According to r²SCAN, the (110) surface of tetragonal Al4Fe5Ga [P4/mmm, tetragonal] (film thickness 8.1 Å) (remark: doubtful) has a work function φ of 4.41 eV.
At the rev-vdW-DF2 level, a neutral Bi-on-Pt antisite (Bi_Pt) (site 4 of 4) in tetragonal BiPt9Sn2 [P4/mmm, tetragonal] (24-atom host supercell, chemical potentials taken from the elemental phases) (remark: doubtful: it includes the strain energy of another functional's geometry) shows an E_form of 1.99 eV.
According to PET-OMat-S (machine-learned potential), a substitutional Al impurity at the N site (Al_N) in cubic BC4CuN4 [P-43m, cubic] (sublattice concentration 1/16) has a substitution energy E_sub of 4.89 eV.
According to r2SCAN+D3(BJ)-ATM, monoclinic Mg2O5Zn3 [C2, monoclinic] has an effective mass of electrons of 0.28 m_0.
According to rev-vdW-DF2, the (11-20) surface of rhombohedral BiSSc2 [R-3m, rhombohedral] (film thickness 3.8 Å) has a DOS near EF (about ±0.2 eV) of 0.810 states/eV per atom.
At the r²SCAN level, the (010) surface of orthorhombic Pb4Se5Sr [Immm, orthorhombic] (film thickness 12.2 Å) shows a computed minimum direct band gap of 1.501 eV.
According to r2SCAN+SOC, Zn substituting for Sn in Sc4Au3Sn [R-3m] (1 in 4) has a DOS near EF (about ±0.4 eV) of 0.695 states/eV per atom.
According to PET-OMAD-S (machine-learned potential), monoclinic Al3As5GaIn [Cm, monoclinic] has a formation energy of -0.35 eV atom⁻¹.
According to PET-OMAD-S (machine-learned potential), the (100) surface of tetragonal CuSi2Zr [P4/nmm, tetragonal] (film thickness 3.7 Å) has an E_surf of 1.87 J/m².
According to TASK, a (110)-cut slab of Bi2GaIn (~13 Å thick, indexed on the ordered crystal's axes) (remark: doubtful) has a DOS near EF (about ±0.2 eV) of 0.337 states/eV per atom.
According to mBEEF, cubic O3SeZn2 [Pn-3m, cubic] has a mean atomic volume of 12.5 A^3/atom.
At the r2SCAN+rVV10 level, a neutral I-on-Pb antisite (I_Pb) (site 2 of 3) in monoclinic I2O4Pb3Te [C2, monoclinic] (30-atom host supercell, chemical potentials taken from the elemental phases) shows an E_form of 3.93 eV.
According to vdW-DF3-opt2, rutile-type O2Ru has a mean atomic volume of 10.5 A^3/atom. Experiment gives it a volume of 10.46 Å³/atom (diffraction).
At the r2SCAN+D3(BJ)-ATM level, La4Sn2O [I4/mmm] shows a DOS near EF (about ±0.2 eV) of 1.136 states/eV per atom.
According to evGW0@PBEsol, monoclinic Al3As3Ga3PSb2 [Cm, monoclinic] has a computed bandgap energy of 1.35 eV.
At the r²SCAN level, the (100) surface of tetragonal CoO6OsSr2 [I4/m, tetragonal] (film thickness 8.2 Å) shows an E_surf of 1.18 J/m².
According to r²SCAN, the (110) surface of tetragonal AlY2Zn [P4/mmm, tetragonal] (film thickness 5.0 Å) has a mean nearest-neighbour distance of 3.000 angstrom, a film thickness measured between the outermost atomic centers of 2.904 angstrom and a minimum nearest-neighbour distance of 2.988 angstrom.
At the HSE12+SOC level, the (110) surface of orthorhombic BaCa3Ge2 [Pmc21, orthorhombic] (film thickness 13.0 Å) shows an electron affinity of 1.86 eV.
According to r²SCAN, the (10-11) surface of rhombohedral Ca4S3 [R-3m, rhombohedral] (film thickness 10.2 Å) has a work function φ of 3.75 eV.
According to PBEsol, a neutral Sn interstitial (Sn_i) in tetragonal Sn4TaTi [I4/mcm, tetragonal] (24-atom host supercell, chemical potentials taken from the elemental phases) has an E_form of 1.80 eV.
According to rev-vdW-DF2, rhombohedral Hf3S8Zr [R-3m, rhombohedral] has a mean atomic volume of 22.7 A^3/atom.
At the r²SCAN level, Co3Ni2Ag [P-6m2] shows a softest optical mode frequency at q = 0 (negative if unstable) of 48.96 1/cm.
According to PBEsol+DMFT, the (010) surface of RuNi4 [Immm] (5.3 Å film) has a largest long-lived d-shell local moment in the paramagnetic state of 0.424 Bohr magnetons, a largest instantaneous d-shell magnetic moment of 1.643 Bohr magnetons and a quasiparticle mass renormalization of 2.261.
According to r²SCAN, the (11-20) surface of trigonal NiO6RuSr [P312, trigonal] (film thickness 5.0 Å) has an ionization potential (IP) of 6.43 eV.